First-principles data

r2SCAN gives TaRu5Si4 in P4/mmm, tetragonal (ε_biax = +1.5% in the (110) plane, all other strains zero) (remark: without LO-TO splitting) a top zone-centre optical mode of 437 cm^-1. PBEsol+D3(BJ) gives In2SnPb in F222, orthorhombic (remark: doubtful: it includes the strain energy of another functional's geometry) a mixing energy relative to InSn and InPb in the I41/amd structure of 5.399 meV per atom. PET-MAD-S 1.6 (machine-learned potential) predicts that ordered Mg0.5Zn0.5S0.625Se0.375 in P3m1, trigonal has a bulk modulus K of 60 GPa. HSEsol predicts that alpha-tin monosulfide ((100) in-plane biaxial strain of -1%) has a theoretical VBM–CBM gap of 1.17 eV. Experiment gives unstrained SnS (orthorhombic (GeS-type, Pnma)) a band gap of 1.09 eV (single crystal, 300 K, optical absorption). SCAN predicts that Ca3AuAl3Si2 in P-62m (on the lattice of Ca3NiAl3Si2) has a theoretical VBM–CBM gap of 0.00 eV. r2SCAN predicts that ordered Ta0.5Nb0.5Sb in Pmm2, orthorhombic has a ρ_calc of 10.13 g/cm³, a mean NN distance of 2.791 Å, an a of 3.716 Å, a b of 3.717 Å, a c-axis length of 12.28 Å and a ⟨d⟩ from the Sb site to its 6 NNs of 2.802 Å. HSE06 gives AgMn2InTe4 in I-42m, tetragonal ((001) in-plane biaxial strain of -0.75%) (remark: without LO-TO splitting) a top zone-centre optical mode of 185 cm^-1. PBEsol gives Ag2AsS3 in Imm2, orthorhombic ((100) in-plane biaxial strain of -4.5%) an average in-plane normal stress (+ tensile, − compressive) of -3.608 GPa. HSE06 gives Pb2MgSSe2 in Imm2, orthorhombic a theoretical VBM–CBM gap of 1.01 eV. PBEsol predicts that Ca6Se3O2 in C2/m, monoclinic (ε_biax = +1% in the (001) plane, all other strains zero) has a lowest zone-center optical phonon frequency (negative if imaginary) of 47.06 cm^-1. HSE06 predicts that BaCa3MgTe5 in Cm, monoclinic has a theoretical VBM–CBM gap of 2.19 eV. HSE06 predicts that Sc3CoIn2 in P4/mmm, tetragonal ((110) in-plane biaxial strain of +2.4%) (remark: doubtful) has a spin polarization around the Fermi energy of 7.62 % and an energy relative to the unstrained structure of 10.94 meV per atom. PBEsol+DMFT gives CsMnAs in P4/nmm (remark: not the ground state) a max. long-lived d moment (PM state) of 3.037 Bohr magnetons and a largest instantaneous d-shell magnetic moment of 3.329 Bohr magnetons. PBEsol gives TaRh in Pmma (remark: without LO-TO splitting) a top zone-centre optical mode of 201 cm^-1. LDA predicts that MoPd4 in R-3m, rhombohedral ((0001) in-plane biaxial strain of +0.75%) has an average DOS within approximately ±0.2 eV of the Fermi level of 1.338 states/eV per atom. LDA predicts that CaCu2P2 in P-3m1, trigonal has an average DOS within approximately ±0.2 eV of the Fermi level of 0.670 states/eV per atom.